Computed values

cubic perovskite barium tin oxide; TPSS; atomic volume 14.4 A^3/atom; vs measured: volume = 13.87 Å³/atom (diffraction)
Na₂CaSnSTe₃ in Cm; DFT (r2SCAN); atomic volume 37.3 A^3/atom